| Crystal | Symmetry | Case | Theory | Remark | Result | measured |
|---|---|---|---|---|---|---|
| Ag3Cu2NiPb2 | Amm2 | on the lattice of Ag3Cu2NiSn2 | PBEsol | - | electronic density of states near the Fermi level (within about 0.2 eV) 0.375 states/eV per atom | - |
| BaSrHfTiO6 | Pmm2 | - | PBE0 | - | calculated lowest direct band-gap energy E_dir 4.976 eV | - |
| LaLuO3 | C2/m | +1.5% uniaxial strain along [010], other dimensions held | PBE+D3 | - | calculated band gap 3.90 eV | unstrained LaLuO3 (perovskite, Pnma): optical gap 5.6 eV |
| SbTe2I | Pmma | - | WC | - | electronic density of states near the Fermi level (within about 0.2 eV) 0.314 states/eV per atom | - |
| TiSc2SrO6 | R32 | - | rigid-ion Morse (force field) | - | cell volume per atom 12.8 Å3/atom | - |
| layered hexagonal AlN | - | +2.4% uniaxial strain along [0001], other dimensions held | PBE | - | ε∞ (isotropic average) 4.733; mean long-wavelength refractive index 2.176; birefringence Δn (ne − no) 0.145 | unstrained AlN (P63mc): electronic permittivity 4.6, refractive index 2.15 (infrared) |
| AlSc2YN4 | R3m | - | PET-OMAD-S (machine-learned potential) | - | Hill shear modulus 126.6 GPa; E_VRH 312.4 GPa; elastic stiffness coefficient c11 373.7 GPa; elastic stiffness coefficient c12 120.6 GPa; elastic stiffness coefficient c13 90.59 GPa; elastic stiffness coefficient c33 410.9 GPa | - |
| PdSeO4 | C2/c | +2.4% shear strain between [100] and [010] | PBEsol | - | mean distance to the closest neighbouring atom 1.741 Å; minimum distance from O to its nearest neighbors 1.689 Å; first-shell O bond distance (max.) 1.695 Å | - |
| FeCoNi | I4mm | - | PBE | - | net spin moment 1.69 μ_B/atom | Fe0.333Co0.333Ni0.333 (alloy, Fm-3m): saturation moment per atom 1.702 μB (5 K, SQUID magnetometry) |
| Ga3In3PAs5 | Pmm2 | - | PET-OMat-S (machine-learned potential) | - | cell volume per atom 26.1 Å3/atom | - |
| SnNa4O4 | P-1 | -4.5% uniaxial strain along [001] | r2SCAN | - | calculated band gap 2.73 eV | - |
| BaSnO2S | P4/mmm | - | PBE | - | electronic DOS g(EF) 0.146 states/eV per atom | - |
| HgCo2Ti | Fm-3m | on the lattice of TiCo2Sn | r2SCAN | doubtful | bulk elastic modulus 153 GPa | - |
| SiSn | R-3m | +2% biaxial strain in the (11-20) plane | PET-OMat-S (machine-learned potential) | - | cell volume per atom 28.8 Å3/atom | - |
| CoInF4 | P-43m | - | HSE06 | - | calculated band gap 0.00 eV | - |
| Cd4Zn2S3Se3 | P3m1 | - | r2SCAN | - | electron band mass 0.14 m₀ | - |
| CrSO6 | P4mm | - | PET-OMat-S (machine-learned potential) | - | lowest Γ-point phonon frequency excluding acoustic modes (imaginary reported as negative) -244.7 1/cm | - |
| YHg | Fm-3m | - | LDA | - | cell volume per atom 26.6 Å3/atom | YHg (Pm-3m): volume 24.92 Å³/atom (diffraction) |
| Pb2SeTe | P2/m | P2/m order | MACE-MPA-0 (machine-learned potential) | - | E_f -0.49 eV/atom | - |
| 2H-WSe2 | P63/mmc | -1.2% biaxial strain in the (0001) plane | PET-OMat-S+D3(BJ) (machine-learned potential) | - | lowest Γ-point phonon frequency excluding acoustic modes (imaginary reported as negative) 21.90 1/cm | - |
| Li2PbO3 | Cmc21 | - | PBE | doubtful: it includes the strain energy of another functional's geometry | E_f -1.38 eV/atom | - |
| Li6CSe | P-6m2 | - | PBEsol+D3(BJ) | - | electronic density of states near the Fermi level (within about 0.2 eV) 0.093 states/eV per atom | - |
| ZrTiPb2O6 | P4mm | - | PBEsol | - | cell volume per atom 13.4 Å3/atom | - |
| Mn6RuPtN2 | P4/mmm | -1% biaxial strain in the (110) plane | PBE | doubtful | electronic density of states near the Fermi level (within about 0.2 eV) 0.714 states/eV per atom; spin polarization near the Fermi level 12.51 %; maximum site-projected spin moment 3.180 μB; elastic strain energy 2.240 meV per atom; mean in-plane stress (negative in compression) -3.040 GPa | - |